Calculated properties

Formula  Space group  Method  Average volume per atom [A^3/atom]  experimental value
α-Sn  Fd-3m  MACE-MPA-0 (machine-learned potential)  35.8  volume = 34.19 Å³/atom (diffraction)
monoclinic ZrTiSi2  P21/m  DFT (PBE)  16.4  -